Simulation summary

* CoNiGeSi (P2$_1$): DFT-PBE DOS at the Fermi level 0.487 states/eV per atom
* cubic perovskite CaHfO$_3$ (Pm$\bar{3}$m): MS2 (remark: doubtful) hole effective mass m$_h$* harmonically averaged over directions 1.279 m_0
* Mg$_2$Hg$_4$S$_3$Se$_3$ (P3m1): DFT-HSE06 calculated minimum vertical band gap 0.609 eV
* CuSbOS (R3m): SevenNet-0 (machine-learned potential) cell volume per atom 18.6 Å³ per atom
* Na$_2$CrO$_2$F (P$\bar{3}$m1): PBE+U cell volume per atom 11.2 Å³ per atom
* CsInOS (Pmm2): TPSS calculated minimum vertical band gap 0.748 eV
* HgInAlTe$_4$ (I$\bar{4}$), +2.4% uniaxial strain along [110], other dimensions held: DFT-PBEsol average nearest-neighbor distance 2.695 Å, minimum first-shell distance around Te 2.639 Å, distance from tellurium to the furthest atom in its first coordination sphere 2.849 Å
* GaAlP2 (P-4m2), +2.4% biaxial strain in the (110) plane: rSCAN strain-induced change in total energy 10.10 meV atom⁻¹, average in-plane stress (σ$_{xx}$ + σ$_{yy}$)/2 (tensile > 0) 3.246 GPa
* HfO2 (Pca21): HSE06@PBE calculated band gap 6.37 eV [lab value: HfO2 (monoclinic, P21/c): band gap = 5.8 eV]
* WSTe (P$\bar{6}$m2), +3% uniaxial strain along [1-100]: PET-OMat-S+D3(BJ) (machine-learned potential) cell volume per atom 21.1 Å³ per atom
* Pd: GFN1-xTB (tight binding) longitudinal acoustic velocity (polycrystalline average) 3.793 km/s, speed of sound (shear waves, polycrystal) 0.870 km/s, Debye temperature from elastic constants 117.9 K [lab value: longitudinal speed of sound = 4.68 km/s, transverse speed of sound = 1.958 km/s (298 K, quasi-isotropic), Debye temperature = 275 K (fcc, 298 K, calorimetric)]
* CoNi2Cu3 (Cm): DFT-r2SCAN magnetic moment per atom 0.42 μ_B/atom
* ZnSiO$_3$ (R32), +4.5% uniaxial strain along [11-20], other dimensions held: HSE06@PBE calculated minimum vertical band gap 5.199 eV
* MoGeSi (I4mm): PET-OMAD-S (machine-learned potential) cell volume per atom 14.0 Å³ per atom
* InN, +0.5% biaxial strain in the (0001) plane: PBE+D3 strain-induced change in total energy 0.591 meV atom⁻¹, average in-plane stress (σ$_{xx}$ + σ$_{yy}$)/2 (tensile > 0) 1.171 GPa
* InAlZnO4 (R3m): DFT-PBE (remark: doubtful: it includes the strain energy of another functional's geometry) formation energy per atom -1.97 eV atom⁻¹
* fcc Ir (Fm-3m): DFT-r2SCAN incompressibility 379 GPa [lab value: bulk modulus = 370 GPa (polycrystal, 298 K)]
* KScF$_4$ (I$\bar{4}$m2): DFT-PBEsol cell volume per atom 16.2 Å³ per atom [lab value: KScF4 (C2/m): volume = 16.71 Å³/atom (293 K, diffraction)]
* SiO$_2$ (Fddd), +3.6% uniaxial strain along [001]: DFT-r2SCAN calculated band gap 6.21 eV [lab value: unstrained SiO2 (quartz, P3121): band gap = 9.0 eV (approximate)]
* AlAsO$_4$ (P$\bar{4}$2$_1$m): PET-OMat-S (machine-learned potential) (remark: without LO-TO splitting) maximum zone-center phonon frequency (no LO-TO splitting) 769 cm⁻¹
* HCrO$_2$ (Pm), +2.4% uniaxial strain along [001], other dimensions held: DFT-PBEsol maximum local spin moment 2.702 μ_B, strain-induced change in total energy 2.835 meV atom⁻¹, longitudinal stress in uniaxial tension (+) or compression (−) 5.036 GPa
* GeSe$_2$ (I$\bar{4}$2d): DFT-PBEsol cell volume per atom 27.1 Å³ per atom
* HfGeO4 (P4/nbm): MACE-MPA-0 (machine-learned potential) incompressibility 230 GPa [lab value: HfGeO4 (I41/a): bulk modulus = 242 GPa (high-pressure angle-dispersive powder X-ray diffraction)]
* α-Si3N4 (P31c), -3.6% biaxial strain in the (0001) plane, other dimensions held: HSE06@PBE calculated band gap 6.60 eV [lab value: unstrained Si3N4 (P31c): optical gap = 5.6 eV (powder, diffuse reflectance edge)]
* Mg$_2$SnSiO$_6$ (R3), +3.6% uniaxial strain along [0001]: DFT-PBE strain averaged over the two transverse directions -0.459 %
* WVSi$_4$ (I4$_1$/amd): MACE-MPA-0 (machine-learned potential) (remark: without LO-TO splitting) maximum zone-center phonon frequency (no LO-TO splitting) 385 cm⁻¹
* CuAgCl$_2$ (P$\bar{4}$m2), at 2 GPa: MACE-MPA-0 (machine-learned potential) (remark: doubtful: it relaxed to a cell whose proportions differ from the given one's by over 8%) lowest ω$_{opt}$(Γ) (< 0 if imaginary) 26.87 cm⁻¹
* Al$_4$P$_3$As (Cm): PBE+D3(BJ) (remark: doubtful: it includes the strain energy of another functional's geometry) formation energy per atom -0.53 eV atom⁻¹
* Sn3SiC4 (P-43m), -0.5% biaxial strain in the (001) plane: RPBE hole effective mass m$_h$* harmonically averaged over directions 0.502 m_0, strain-induced change in total energy 0.591 meV atom⁻¹, average in-plane stress (σ$_{xx}$ + σ$_{yy}$)/2 (tensile > 0) -1.248 GPa
* Ba2InTaO6 (P4/mmm): DFT-PBE (remark: doubtful: it includes the strain energy of another functional's geometry) formation energy per atom -2.59 eV atom⁻¹
* NiAg$_2$ (I4/mmm): DFT-PBEsol ρ 10.50 g cm⁻³, average nearest-neighbor distance 2.642 Å, lattice parameter a 2.770 Å, unit cell dimension c 11.31 Å, mean bond length between the Ag site and its 12 nearest neighbours 2.764 Å
* anatase-type ZrO2 (I41/amd), +3% uniaxial strain along [001], other dimensions held: HSE06@PBE calculated minimum vertical band gap 6.147 eV [lab value: unstrained ZrO2 (monoclinic, P21/c): smallest direct gap = 5.3 eV (electron energy loss spectroscopy)]